DFT results

crystal; symmetry; case; theory; computed electronic band gap [eV]; lab value
ordered Ga0.25Al0.75As; P-3m1; (11-20) biaxial strain, ε = -1.2%; PBEsol; 0.00; unstrained Ga0.25Al0.75As (alloy, F-43m): band gap = 2.0 eV (300 K, indirect, Schottky barrier photoresponse)
ordered In0.5Al1.5O3; R-3; -; GW (G0W0@PBE); 6.08; -
CdAs2O6; P-31m; +1% biaxial strain in the (0001) plane; HSE06+D3(BJ); 3.77; -
Au3CsO2; P-3m1; (10-10) biaxial strain, ε = -2.25%; GW (G0W0@PBE); 3.26; -
chalcopyrite SnZnAs2; I-42d; -; LDA; 0.00; band gap = 0.7 eV
ZnCd2S3; P3m1; -; HSE06; 2.25; -
SnMg3; P6_3/mmc; -; SCAN; 0.00; -
AlGaO3; R3m; -; HSE06@PBE; 4.68; AlGaO3 (alloy, R-3c): band gap = 6.45 eV (film, XPS energy-loss onset)
ordered GaSe0.625S0.375; Cm; -; HSE06@PBE; 1.99; -
WNbS2Se2; -; free-standing 2D crystal, biaxial in-plane strain ε = +1.6%; GFN1-xTB (tight binding); 0.00; -
Ti2SrPbO6; Pmm2; at the lattice parameters of BaSrTi2O6; PBEsol0; 4.09; Pb0.5Sr0.5TiO3 (alloy): optical gap = 3.55 eV (film)
VScS2Se2; P3m1; -; PBE+D3(BJ); 0.00; -
ordered Ga0.5Al0.5N; P3m1; (0001) biaxial strain, ε = +3%; B3LYP; 4.19; -
In3GaN4; P3m1; -; HSE06; 0.87; -
ordered Sn1.5Si1.5N4; C2; -; PBEsol; 1.23; -
ordered Ga0.75Al0.25As; Pmm2; (100) biaxial strain, ε = -2%; PBE; 0.60; Ga0.75Al0.25As (alloy, F-43m): band gap = 1.81 eV (film, 300 K, direct, reflectivity)
CrMo2TiB4; Amm2; -; PBEsol; 0.00; -
ordered CuIn0.75Ga0.25O2; P2/m; ε_[100] = +1%, uniaxial; PBEsol; 0.38; -
BiScO2S; I4mm; at the lattice parameters of ScBiO2Se; PBEsol; 1.57; -
anatase-type SnO2; -; -; PW91; 0.74; SnO2 (phase not stated): band gap = 3.5 eV (before swift heavy ion irradiation)
ordered GeS0.5Te0.5; R3m; (10-10) biaxial strain, ε = +1%; HSE06@PBE; 0.47; -
zinc blende CdTe; -; ε_[111] = +1%, uniaxial; HSE06; 1.37; unstrained CdTe (cubic, F-43m): band gap = 1.45 eV
GeHf2O6; C222; +1% biaxial strain in the (100) plane; PBEsol; 4.38; -
MoHfO5; C2; pressure: 8 GPa; PBE; 2.02; -